Simulation summary

[r2SCAN+U] CaNi7Ge12O32 (Cm): bulk modulus = 157 GPa
[DFT (r2SCAN)] Cu2PSe3 (Imm2): bulk modulus = 65 GPa
[DFT (r2SCAN)] Ca7SiN6 (Pbcn): bulk modulus = 87 GPa
[DFT (r2SCAN)] Y3Se2 (yttrium selenide) (Pnma): bulk modulus = 74 GPa
[DFT (r2SCAN)] Mg3ZrCu8 (P3m1): bulk modulus = 115 GPa
[r2SCAN+rVV10] intermetallic Ba5In2Bi6 (Pbam): bulk modulus = 30 GPa
[r2SCAN+rVV10] AgCdInSe3 (silver cadmium indium selenide) (Cm): bulk modulus = 53 GPa
[DFT (r2SCAN)] Nb3VC4 (niobium vanadium carbide) (Cmmm): bulk modulus = 287 GPa
[DFT (r2SCAN)] Zr3GeSi (Cmmm): bulk modulus = 134 GPa
[r2SCAN+rVV10] GaSiSe (R-3m): bulk modulus = 41 GPa
[r2SCAN+rVV10] WC-type ruthenium monoboride: bulk modulus = 331 GPa; vs lab value: bulk modulus 261 GPa (powder)
[DFT (r2SCAN)] intermetallic RhIr7 (Fm-3m): bulk modulus = 367 GPa
[DFT (r2SCAN)] Ba3Al2Ge3 (barium aluminum germanide) (Cmcm): bulk modulus = 33 GPa
[DFT (r2SCAN)] MnGaAl2 (I4/mmm): bulk modulus = 86 GPa
[r2SCAN+rVV10] Y3AlO6 (yttrium aluminum oxide) (R-3): bulk modulus = 167 GPa
[r2SCAN+rVV10] Zr3NbO (zirconium niobium oxide) (Pm-3m): bulk modulus = 153 GPa